Computed values

- cubic perovskite BaO3Ti, [001]–[110] shear strain: +3.6%: MS2 (remark: doubtful) hole effective mass mh* harmonically averaged over directions 1.245 m_e
- ordered Ge0.1875Si0.8125 (Cm, #8), (001)-plane biaxial strain: -1.6%: GLLB-SC hole effective mass mh* harmonically averaged over directions 0.216 m_e
- sodium silver iodide NaAg3I4 (P-43m, #215): r²SCAN hole effective mass mh* harmonically averaged over directions 0.611 m_e
- ordered Ga0.5Al0.5As (Cm, #8): vdW-DF-cx hole effective mass mh* harmonically averaged over directions 0.173 m_e
- CuGaCl4 (P2/m): optB88-vdW (remark: doubtful) hole effective mass mh* harmonically averaged over directions 5.046 m_e
- lanthanum lutetium aluminum oxide LaLuAl2O6 (P-3m1, #164): PBE hole effective mass mh* harmonically averaged over directions 1.914 m_e
- cadmium mercury sulfide Cd2HgS3 (P3m1, #156), (0001)-plane biaxial strain: +1%: r²SCAN hole effective mass mh* harmonically averaged over directions 0.184 m_e
- hafnium zirconium titanium oxide HfZr2TiO8 (C222, #21), -3% [100] uniaxial strain: r²SCAN (remark: doubtful) hole effective mass mh* harmonically averaged over directions 3.257 m_e
- MoSe2Te2W (P-6m2, #187), (0001)-plane biaxial strain: +0.5%: rev-vdW-DF2 (remark: doubtful) hole effective mass mh* harmonically averaged over directions 1.094 m_e
- wolframite NiO4W, (001)-plane biaxial strain: +1.5%: PW91 hole effective mass mh* harmonically averaged over directions 2.399 m_e, max. atomic spin moment ms 1.564 μB [observed: unstrained NiO4W (P2/c): ordered moment = 2.25 μB (single crystal, for Ni, single-crystal neutron diffraction)]
- I2OSr2 (Cmmm, #65): PBE (remark: doubtful) hole effective mass mh* harmonically averaged over directions 0.570 m_e
- Al2BGaN4 (Cm, #8): LDA hole effective mass mh* harmonically averaged over directions 0.621 m_e
- O6Si2Ti (C2, #5): WC hole effective mass mh* harmonically averaged over directions 2.647 m_e
- BrFMg (P63/mmc, #194), +1.2% [1-100] uniaxial strain: r²SCAN hole effective mass mh* harmonically averaged over directions 1.648 m_e, ΔE vs. the undeformed cell 0.029 meV/atom, uniaxial stress (tension positive) 0.066 GPa
- Cd3S2Se (P3m1, #156), (0001)-plane biaxial strain: -0.75%: PBE hole effective mass mh* harmonically averaged over directions 0.312 m_e, ΔE vs. the undeformed cell 0.928 meV/atom, ⟨σ∥⟩ (tension positive) -0.647 GPa
- BaC2CdCl2N2S2 (Pm, #6): PBEsol (remark: doubtful) hole effective mass mh* harmonically averaged over directions 2.857 m_e
- HfO3SZr (Pmm2, #25): vdW-DF-C09 (remark: doubtful) hole effective mass mh* harmonically averaged over directions 1.062 m_e
- Ca2PbO4 (Pbam): BLYP hole effective mass mh* harmonically averaged over directions 1.901 m_e
- SnZnO2 (P4mm): LDA (remark: doubtful) hole effective mass mh* harmonically averaged over directions 0.969 m_e
- B6InN7 (Fmm2, #42): r2SCAN+rVV10 hole effective mass mh* harmonically averaged over directions 1.171 m_e
- HfSn3O8 (P2/m): PBE hole effective mass mh* harmonically averaged over directions 1.598 m_e
- MgZnO2 (Pm), +2.25% shear strain between [001] and [010]: AM05 (remark: doubtful) hole effective mass mh* harmonically averaged over directions 0.788 m_e
- GeO16TiZr6 (C2, #5), (001)-plane biaxial strain: -1.2%: PBE hole effective mass mh* harmonically averaged over directions 1.955 m_e, ΔE vs. the undeformed cell 2.133 meV/atom, ⟨σ∥⟩ (tension positive) -2.377 GPa
- calcium zirconium tin oxide Ca2ZrSnO6 (Amm2, #38): LAK (remark: doubtful) hole effective mass mh* harmonically averaged over directions 1.661 m_e